First-principles data

compound & space group & case & theory & result & experiment \\
\hline
Sn4Se3S & No. 8 & - & hybrid DFT (HSE06) & theoretical band-gap energy 1.10 eV & Sn4Se3S (alloy, Pnma): band gap = 0.94 eV (300 K) \\
Hf2TiN & No. 194 & - & DFT (r2SCAN) & N(E) within ~0.2 eV of EF 0.786 states/eV per atom & - \\
TiNb2Mn3 & No. 123 & under uniaxial strain of -1% in the [100] direction & DFT-PBEsol & net magnetic moment μ 0.04 μB/atom & - \\
TiSi2-type titanium digermanide & - & biaxially strained by -0.5% in the (001) plane & HSE03 & cell volume per atom 15.6 A^3/atom & unstrained TiGe2 (Fddd): volume = 15.97 Å³/atom (diffraction) \\